{"compound": "VSrOF5", "space_group": "P1, #1", "method": "r²SCAN+rVV10", "cell volume per atom [A^3/atom]": 12.2}
{"compound": "ThSrLi2O4", "space_group": "Pmc21, #26", "method": "DFT-HSE06", "theoretical Eg (direct) [eV]": 5.51}
{"compound": "CuLa5S4", "space_group": "Cm, #8", "method": "DFT-r2SCAN", "cell volume per atom [A^3/atom]": 25.9}
{"compound": "WC-type VN", "method": "DFT-r2SCAN", "cell volume per atom [A^3/atom]": 8.5, "observed": "VN (Fm-3m): volume = 8.82 Å³/atom (293 K, diffraction)"}
{"compound": "La2BiI5", "space_group": "C2/m", "method": "an optimally tuned hybrid (PBE-based)", "tuned SR EXX fraction [%]": 20.7, "quadratic spread of the Wannier function used to tune the functional [Å²]": 5.05}
{"compound": "CaIr3In4", "space_group": "P4/mmm", "method": "DFT-r2SCAN", "shear elastic modulus [GPa]": 28, "elastic modulus [GPa]": 77}
{"compound": "NbRbO3", "space_group": "Pbcm, #57", "method": "DFT-r2SCAN", "volumetric mass density [g cm⁻³]": 4.08, "energy relative to the most stable decomposition products [meV per atom]": 105, "cohesion energy [eV/atom]": 5.76}
{"compound": "Mn2ZnF6", "space_group": "P42/mnm, #136", "method": "DFT-r2SCAN", "net magnetization [μB/atom]": 0.00}
{"compound": "CaSr3N2I2", "space_group": "Cm, #8", "method": "DFT-r2SCAN", "shear elastic modulus [GPa]": 28.5, "elastic modulus [GPa]": 71}
{"compound": "Ag2NaSI", "space_group": "P4/mbm, #127", "method": "r²SCAN+rVV10", "volumetric mass density [g cm⁻³]": 5.47, "energy relative to the most stable decomposition products [meV per atom]": 79, "cohesion energy [eV/atom]": 2.97}
{"compound": "(H3O)MgF3·6H2O", "space_group": "P31c", "method": "r²SCAN+D3", "enthalpy of formation [eV/atom]": -1.42}
{"compound": "CrW2B5", "space_group": "Amm2, #38", "method": "DFT-r2SCAN", "volumetric mass density [g cm⁻³]": 10.97, "cohesion energy [eV/atom]": 6.58, "DOS at EF [per eV per atom]": 0.21}
{"compound": "CaPt4Bi", "space_group": "F-43m", "method": "DFT-r2SCAN", "net magnetization [μB/atom]": 0.00}
{"compound": "Mg3BN3", "space_group": "P-6m2, #187", "method": "r²SCANh", "net magnetization [μB/atom]": 0.00}
{"compound": "Fe3RbO5", "space_group": "R32, #155", "method": "DFT-r2SCAN", "theoretical energy band gap [eV]": 1.49}
{"compound": "CoBa2SbO6", "space_group": "I4/mmm, #139", "method": "r²SCAN+U", "magnetization [T]": 0.00, "energy by which FM order is favored over the best competing order [meV per magnetic atom]": -52.2}
{"compound": "Mn3Co2CuO8", "space_group": "P-1, #2", "method": "DFT-r2SCAN", "net magnetization [μB/atom]": 0.29}
{"compound": "double perovskite ZnSr2TeO6", "space_group": "I4/m, #87", "method": "DFT-r2SCAN", "enthalpy of formation [eV/atom]": -2.23}
{"compound": "NiSc6Si3", "space_group": "P21/m, #11", "method": "DFT-PBE", "net magnetization [μB/atom]": 0.00}
{"compound": "BiTi3", "space_group": "Pm-3m, #221", "system": "without spin polarization", "method": "r²SCAN+rVV10", "theoretical energy band gap [eV]": 0.00, "observed": "BiTi3 (phase not stated): band gap = 0 eV (a metal, no gap)"}
{"compound": "TaLuO4", "space_group": "I41/a, #88", "method": "DFT-HSE06", "theoretical Eg (direct) [eV]": 6.15}
{"compound": "Pb29O50", "space_group": "C2/m, #12", "method": "r²SCAN+rVV10", "enthalpy of formation [eV/atom]": -1.04}
{"compound": "Fr2GeRnF6", "space_group": "I4/mmm, #139", "method": "r²SCAN+rVV10", "enthalpy of formation [eV/atom]": -2.71}
{"compound": "Cs2TeI5Br", "space_group": "I4mm, #107", "method": "r²SCAN+rVV10", "enthalpy of formation [eV/atom]": -1.00}
{"compound": "Ag2FeIO6", "space_group": "P21/c", "method": "DFT-r2SCAN", "enthalpy of formation [eV/atom]": -0.53}
{"compound": "YLi3Br6", "space_group": "C2/m, #12", "method": "DFT-HSE06", "theoretical energy band gap [eV]": 5.24}
{"compound": "V4AsCl5", "space_group": "C2/m, #12", "method": "DFT-r2SCAN", "maximum magnetic moment on an individual atom [Bohr magnetons]": 2.44, "magnetization [T]": 0.00, "energy by which FM order is favored over the best competing order [meV per magnetic atom]": -120}
{"compound": "Tl2ZrB2O6", "space_group": "R-3m, #166", "method": "r²SCAN+rVV10", "net magnetization [μB/atom]": 0.00}
{"compound": "ZrScSiP", "space_group": "Cmcm, #63", "method": "DFT-r2SCAN", "cell volume per atom [A^3/atom]": 18.4}
{"compound": "Au2CaO4", "space_group": "I41/a, #88", "method": "r²SCAN+rVV10", "net magnetization [μB/atom]": 0.00}
{"compound": "SnRu2U2", "space_group": "P4/mbm, #127", "method": "DFT-r2SCAN", "maximum magnetic moment on an individual atom [Bohr magnetons]": 1.65, "magnitude of the spin polarization at the Fermi level [%]": 48}
{"compound": "WGdP", "space_group": "P-62m, #189", "method": "DFT-r2SCAN", "shear elastic modulus [GPa]": 79, "elastic modulus [GPa]": 199}